First-principles data

| formula | space group | case | functional | remark | result | experiment |
|---|---|---|---|---|---|---|
| BaSi2 | P6/mmm | - | DFT-PBEsol | - | formation enthalpy -0.42 eV/atom | BaSi2 (Pnma): formation enthalpy = -140 kJ/mol (powder, Knudsen effusion vapour pressures) |
| SnGe₂SiO₈ | #44 | at 12 GPa | mBJ | - | hole effective mass (harmonic mean over directions) 1.545 m_e | - |
| NaLiTa₂O₄ | #164 | (0001) in-plane biaxial strain of -0.8% | PET-OMat-S (machine-learned potential) | - | V/N 10.3 A^3/atom | - |
| ordered In₀.₂₅Ga₀.₇₅Te | #156 | - | PET-MAD-S 1.6+D3(BJ) (machine-learned potential) | - | modulus of rigidity (Hill average) 17.31 GPa; VRH Young's modulus 43.13 GPa; second-order elastic constant C11 69.74 GPa; second-order elastic constant C12 19.85 GPa; second-order elastic constant C13 9.63 GPa; second-order elastic constant C33 45.19 GPa | - |
| Cu₂ZnSnS₃Se | #5 | - | DFT (r2SCAN) | - | hole effective mass (harmonic mean over directions) 0.248 m_e; E − E(P1 order, 50% unlike pairs) 0.856 meV atom⁻¹ | - |
| PbSrTi₂O₆ | #99 | at the lattice parameters of BaSrTi₂O₆ | DFT-PBE | - | wavenumber of the lowest-lying optical phonon at the Brillouin zone centre (negative if imaginary) -107.5 1/cm; ε_∞ (isotropic average) 6.490; directionally averaged long-wavelength refractive index 2.547; refractive index difference n_e − n_o -0.179 | Pb0.5Sr0.5TiO3 (alloy): refractive index = 2.27 (film, at 532 nm) |
| NbNi₄ | #87 | - | DFT (r2SCAN) | - | DOS within ~0.2 eV of E_F 1.044 states/eV per atom | - |
| PdNiGe₂ | #31 | +5.4% [100]/[001] shear strain | DFT-PBE | - | DOS within ~0.2 eV of E_F 0.322 states/eV per atom | - |
| Zr2Fe | I4/mcm | +1.5% uniaxial strain along [100] | DFT (r2SCAN) | without LO-TO splitting | highest phonon wavenumber at q = 0 (without LO–TO splitting) 252 1/cm | - |
| Ba₂In₂O₅ | #46 | - | DFT-PBEsol | - | V/N 16.9 A^3/atom | volume = 16.97 Å³/atom (diffraction) |
| BeGeCTe | I212121 | +1.5% biaxial strain in the (010) plane | DFT-PBEsol | - | DOS within ~0.2 eV of E_F 0.187 states/eV per atom; total energy per atom referenced to zero strain 2.395 meV atom⁻¹; average of the two in-plane principal stresses (tension taken as positive) 1.649 GPa | - |
| Ruddlesden-Popper Sr₂SnO₄ | #139 | (100) in-plane biaxial strain of +1.2% | DFT-PBEsol | - | V/N 15.1 A^3/atom | - |
| HfSi₄C₅ | #156 | - | DFT (LDA) | - | hole effective mass (harmonic mean over directions) 0.730 m_e | - |
| defect chalcopyrite CdGa2Se4 | I-4 | -1% biaxial strain in the (110) plane | DFT-PBEsol | - | effective mass of electrons 0.13 m_e | unstrained CdGa2Se4 (I-4): electron mass = 0.14 m_e (single crystal, 13 K, analysis of measured exciton spectra) |
| TaNb₂Ru₉ | #123 | -0.8% [110] uniaxial strain | DFT-PBE | - | calculated E_g 0.00 eV | - |
| MgCo₅F₁₂ | #65 | - | DFT (r2SCAN) | - | net magnetization 0.17 μB per atom | - |
| ordered IrSi₀.₂₅Ge₀.₇₅ | #8 | - | DFT-PBEsol | - | density 13.40 g/cc; mean NN distance 2.436 Å; a 12.72 Å; b-axis lattice constant 3.716 Å; unit-cell edge length c 5.383 Å; β (conventional cell) 98.77 deg | - |
| zinc-blende ZnS | F-43m | - | vdW-DF-cx | - | V/N 19.4 A^3/atom | volume = 19.09 Å³/atom (diffraction) |
| Co₂PdGe | #225 | - | DFT-PBE | - | V/N 12.8 A^3/atom | - |
| moissanite-6H (SiC) | - | initialized in form 2 of P63mc | r2SCAN+D3(BJ) | doubtful: it includes the strain energy of another functional's geometry | formation enthalpy -0.38 eV/atom | formation enthalpy = -65.2 kJ/mol, or -0.338 eV/atom (6H, 298 K) |
| ordered Hf₀.₅Ti₀.₅N | #187 | - | RPBE | - | calculated E_g 0.00 eV | - |
| BiVTe₃ | - | 2D sheet, at the lattice parameters of BiSbTe₃ | DFT-PBE | - | net magnetization 0.40 μB per atom | - |
| ZrSi₂ | #70 | - | PET-MAD-S 1.6 (machine-learned potential) | without LO-TO splitting | highest phonon wavenumber at q = 0 (without LO–TO splitting) 348 1/cm | - |
| AlNbO₄ | #65 | - | DFT-PBE | - | bulk modulus K 205 GPa | - |